Calculations on a freestanding sheet of Br1 Cl1 Cu1 (#8) (N = 5 layers) with PBE+D3(BJ) (remark: doubtful) yield an electron work function of 6.51 eV. Calculations on Al1 Cu1 (10-10) (#166) (5.6 Å slab) with PBE yield an electron work function of 4.29 eV. With r2SCAN, we obtain for a V(Se)^{×} center in a sheet of S1 Se1 Zr1 (36-site supercell) an electron work function of 4.99 eV. With LDA, we obtain for L11 NiCu (10-10) (3.5 Å slab) an electron work function of 5.23 eV. Calculations on the (11-20) surface of WSiC2 (P3m1) (7.8 Å film) with PBEsol yield an electron work function of 4.63 eV. With r2SCAN+D3(BJ), we obtain for a freestanding sheet of Mo1 Te4 Ti1 (#31) (N = 2 layers) (remark: doubtful) an electron work function of 5.11 eV. Calculations on Ta (001) (#229) (6.6 Å slab) with PBEsol yield an electron work function of 3.94 eV. Experiment gives it a work function of 4.15 eV (single crystal, (001) face). With r2SCAN, we obtain for a (11-20) film of Y2C (about 7 Å thick) an electron work function of 2.79 eV. With PBEsol, we obtain for the (001) surface of Ni2Cu3 (Immm) (18.6 Å film) an electron work function of 4.81 eV. Calculations on Mg1 Sb2 Sn1 (11-20) (#160) (6.9 Å slab) with PBEsol yield an electron work function of 4.82 eV. Calculations on the (001) surface of Hf3S4 (C2/m) (16.9 Å film) with PBEsol (remark: doubtful: the run may have ended in a false, metastable or unconverged electronic or spin state) yield an electron work function of 3.86 eV. Calculations on Ba1 Cu1 F1 Sb1 (100) (#129) (6.8 Å slab) with PBE yield an electron work function of 3.36 eV. With LDA, we obtain for Al1 Ni1 (10-11) (#191) (4.8 Å slab) an electron work function of 4.35 eV. In experiments on Al1 Ni1 (CsCl structure (B2), Pm-3m), the work function is 4.81 eV ((110) face, photoemission low-energy cutoff). Calculations on Ge1 Si1 Ti1 (100) (#15) (10.6 Å slab) with r2SCAN yield an electron work function of 4.28 eV. With PBE, we obtain for the (11-20) surface of ZrNb3C4 (R-3m) (6.4 Å film) an electron work function of 3.78 eV. Calculations on hcp Al (10-10) (#194) (14.8 Å slab) with PBE yield an electron work function of 4.23 eV. In experiments on Al (phase not stated), the work function is 4.2 eV (average over surfaces). With PBE, we obtain for the (110) surface of Li7Sn2 (Cmmm) (11.9 Å film) an electron work function of 3.37 eV. With RPBE, we obtain for the (11-20) surface of NiFe (P-6m2) (3.7 Å film) an electron work function of 3.73 eV. Calculations on a freestanding sheet of C (#166) (N = 4 layers) with r2SCAN+rVV10 yield an electron work function of 4.29 eV. In the lab, C (graphene, P63/mmc) shows a work function of 4.6 eV (monolayer). Calculations on C54 TiSi2 (010) (#70) (10.2 Å slab) with PBEsol yield an electron work function of 4.84 eV. Experimentally, TiSi2 (Fddd) has a work function of 3.95 eV. Calculations on Ge1 Pd1 Y1 (110) (#216) (6.8 Å slab) with PBE yield an electron work function of 3.52 eV. Calculations on a freestanding sheet of Se4 Ta1 W1 with PBE yield an electron work function of 5.29 eV. With PBE, we obtain for Ba1 Fe2 S4 (100) (#87) (10.9 Å slab) (remark: doubtful) an electron work function of 4.43 eV. With r2SCAN, we obtain for Fe1 S2 Se2 Ti2 (001) (#12) (10.5 Å slab) (remark: doubtful) an electron work function of 5.00 eV. With PBEsol, we obtain for Al2 Ni1 Zn1 Zr2 (010) (#12) (7.6 Å slab) an electron work function of 4.08 eV. Calculations on the (001) surface of Ru2Al3 (I4/mmm) (21.4 Å film) with BLYP yield an electron work function of 2.69 eV. Calculations on C2 Si1 Ta1 (11-20) (#160) (9.6 Å slab) with PBEsol yield an electron work function of 4.07 eV. With PBE, we obtain for a thin (001)-oriented layer of Cu4 Ni1 (~11 Å thick ({311} of the parent cubic lattice), outermost Cu replaced by Fe) an electron work function of 4.00 eV. Calculations on a Ni(Co) center in a sheet of Co1 Nb1 Te2 (1-in-8 replacement) with PBE yield an electron work function of 3.76 eV. With PBEsol, we obtain for As2 La1 Ru2 (100) (#139) (8.4 Å slab) an electron work function of 4.10 eV. Calculations on In1 Mo3 Te3 (0001) (#176) (6.9 Å slab) with PBE yield an electron work function of 4.34 eV. Calculations on the (11-20) surface of CoPt2NiSi2 (R3m) (5.8 Å film) with LDA yield an electron work function of 5.06 eV.